First-principles data

| Formula | Symmetry | System | experiment | Theory | Remark | ω_max(Γ) [1/cm] |
|---|---|---|---|---|---|---|
| NbBSe | R-3m | +0.75% uniaxial strain along [1-100] | - | rVV10 | without LO-TO splitting | 628 |
| zinc-blende aluminium nitride | - | under +1.2% shear between [001] and [110] | AlN (F-43m): highest zone-centre phonon 646 cm⁻¹ (film, infrared spectroscopic ellipsometry) | AM05 | without LO-TO splitting | 655 |
| Zr2CoIr3In2 | C222 | +3% (010) biaxial strain | - | HSE06 | without LO-TO splitting | 245 |
| Si5C | P-6m2 | -2% uniaxial strain along [1-100] | - | MEAM (force field) | without LO-TO splitting | 857 |
| Ca2YS3 | P-3m1 | -1.5% strain applied along the [0001] axis | - | r2SCAN | without LO-TO splitting | 311 |
| CaBiAsO6 | P312 | - | - | PBEsol | without LO-TO splitting | 644 |
| half-Heusler TiIrAs | - | under 4 GPa pressure | - | PET-OMAD-S (machine-learned potential) | without LO-TO splitting | 263 |
| In5AlAs6 | P3m1 | -2.25% uniaxial strain along [1-100], other dimensions held | - | PBEsol | without LO-TO splitting | 351 |
| CuSn2 | Pnnm | lattice fixed to that of AuSn2 | - | HSE06 | without LO-TO splitting | 164 |
| Rb2GeF4Br2 | I4/mmm | +2.25% biaxial strain in the (100) plane, other dimensions held | - | r2SCAN | without LO-TO splitting | 578 |
| GaSc3N3As | P3m1 | - | - | HSE06 | without LO-TO splitting | 663 |
| ordered CdSnS0.5Se1.5 | Pmm2 | lattice fixed to that of Pb2Sn2SSe3 | - | PBEsol | without LO-TO splitting | 183 |
| ScCuIn | P63/mmc | - | - | MACE-MPA-0 (machine-learned potential) | without LO-TO splitting | 188 |
| GaAl2N2Sb | Cm | - | - | PET-MAD-S 1.6 (machine-learned potential) | without LO-TO splitting | 695 |
| Cr2Mn3Al | P4/mmm | at 5 GPa | - | PET-OMat-S (machine-learned potential) | without LO-TO splitting | 392 |
| HfNbZn6 | P4/mmm | - | - | PBEsol | without LO-TO splitting | 232 |